{"formula": "Cd4Sn3S2Te5", "sg": "Cm", "case": "on the lattice of Pb4Sn3S2Te5", "xc": "GGA-PBEsol", "calculated direct band gap [eV]": 0.654}
{"formula": "copper zinc tin sulfide", "sg": "P-42c", "xc": "HSE06", "calculated direct band gap [eV]": 1.340}
{"formula": "MgCdHfO4", "sg": "Imma", "case": "on the lattice of MgZnHfO4", "xc": "r²SCAN", "calculated direct band gap [eV]": 3.717}
{"formula": "titanium orthosilicate", "sg": "I4_1/a", "case": "+3% uniaxial strain along [110]", "xc": "GW (G₀W₀@r2SCAN)", "calculated direct band gap [eV]": 4.043}
{"formula": "MoInO4", "sg": "P-3m1", "xc": "vdW-DF", "calculated direct band gap [eV]": 3.738}
{"formula": "C5H8NO3PS", "sg": "P21/c", "case": "at 4.5 GPa", "xc": "r2SCAN+D3(BJ)", "calculated direct band gap [eV]": 2.852}
{"formula": "YGaN2", "sg": "P3m1", "xc": "GW (G₀W₀@PBE)", "calculated direct band gap [eV]": 2.272}
{"formula": "Li2SrGeSe4", "sg": "I-42m", "case": "at 0.5 GPa", "xc": "AM05", "calculated direct band gap [eV]": 1.468}
{"formula": "Mg2AgF5", "sg": "Cmcm", "xc": "GGA-PBEsol", "calculated direct band gap [eV]": 2.083}
{"formula": "Pb4CdTe5", "sg": "I4/mmm", "case": "-1% biaxial strain in the (001) plane", "xc": "HSE06", "calculated direct band gap [eV]": 1.293, "E(ε) − E(0) [meV atom⁻¹]": 2.559, "average in-plane stress (σ_xx + σ_yy)/2 (tensile > 0) [GPa]": -1.188}
{"formula": "Li2CaMgI6", "sg": "R3", "xc": "DD-RSH-CAM", "calculated direct band gap [eV]": 5.315}
{"formula": "Ag3SO4F", "sg": "P-43m", "xc": "GGA-PBEsol", "calculated direct band gap [eV]": 1.651}
{"formula": "CaNiF6", "sg": "R-3", "case": "+3.6% biaxial strain in the (11-20) plane", "xc": "rMGGAC", "calculated direct band gap [eV]": 2.497}
{"formula": "LaF3", "sg": "P63/mmc", "case": "-1% uniaxial strain along [0001]", "xc": "QSGW", "calculated direct band gap [eV]": 12.79, "median optical transition energy E_med [eV]": 18.42, "expt.": "unstrained LaF3 (P-3c1): band gap 11.2 eV (at an unstated temperature)"}
{"formula": "C18H8N4S2", "sg": "C2/m", "case": "at 1 GPa", "xc": "HISS", "calculated direct band gap [eV]": 2.074}
{"formula": "C7H4Br2Se", "sg": "P2_1/m", "xc": "HSE06+D3(BJ)", "calculated direct band gap [eV]": 1.849}
{"formula": "coronene (C24H12)", "case": "at 2 GPa", "xc": "SCC-DFTB+LJ (tight binding)", "calculated direct band gap [eV]": 2.700, "expt.": "C24H12 (P21/c): optical gap 2.8 eV (film, 100 nm, electron energy-loss spectroscopy)"}
{"formula": "Ge4SPoTe2", "sg": "Fmm2", "xc": "MS-B86bl", "calculated direct band gap [eV]": 0.181}
{"formula": "Cd3SSe2", "sg": "P3m1", "case": "+3.6% uniaxial strain along [0001], other dimensions held", "xc": "r²SCAN", "calculated direct band gap [eV]": 0.954}
{"formula": "BiSe2", "sg": "P-1", "xc": "LDA", "calculated direct band gap [eV]": 0.376}
{"formula": "Tl2SnSeTe", "sg": "P2_1/m", "case": "on the lattice of K2SnSeTe", "xc": "GGA-PBEsol", "calculated direct band gap [eV]": 0.444}
{"formula": "InAl5P2As4", "sg": "P3m1", "case": "at 2 GPa", "xc": "LDA", "calculated direct band gap [eV]": 1.218}
{"formula": "selenium(IV) oxide", "sg": "Pmc2_1", "case": "-1% biaxial strain in the (010) plane", "xc": "HSE06+D3", "calculated direct band gap [eV]": 5.608, "median optical transition energy E_med [eV]": 9.182, "E(ε) − E(0) [meV atom⁻¹]": 0.843, "average in-plane stress (σ_xx + σ_yy)/2 (tensile > 0) [GPa]": -0.815}
{"formula": "Zn4S2SeTe", "sg": "Pm", "case": "-1.6% biaxial strain in the (001) plane", "xc": "GW (G₀W₀@r2SCAN)", "calculated direct band gap [eV]": 1.867}
{"formula": "Sr4Zr3HfO12", "sg": "P4/mmm", "case": "at 2 GPa", "xc": "LDA", "calculated direct band gap [eV]": 3.543}
{"formula": "Zn4SnTe4Se", "sg": "Cm", "xc": "TASK", "calculated direct band gap [eV]": 2.178}
{"formula": "gold trichloride", "sg": "P2_1/c", "xc": "evGW0@r2SCAN", "calculated direct band gap [eV]": 3.646}
{"formula": "C17H15NO4", "sg": "P1", "case": "at 6 GPa", "xc": "r2SCAN+D4", "remark": "doubtful: the cell isn't fully relaxed", "calculated direct band gap [eV]": 2.321}
{"formula": "MgHg2Be2Te5", "sg": "Imm2", "xc": "SCAN", "calculated direct band gap [eV]": 0.652}
{"formula": "Tl2SnSe3", "sg": "P-1", "xc": "SOGGA", "calculated direct band gap [eV]": 0.705, "expt.": "Tl2SnSe3 (Pnma): band gap 1.3 eV"}
{"formula": "InAl5As3P3", "sg": "P3m1", "case": "-2.25% uniaxial strain along [11-20], other dimensions held", "xc": "B3LYP", "calculated direct band gap [eV]": 2.407}
{"formula": "LaSH", "sg": "P-6m2", "case": "at 12 GPa", "xc": "HSE06", "calculated direct band gap [eV]": 3.204, "directionally averaged hole effective mass (harmonic mean) [m₀]": 0.355}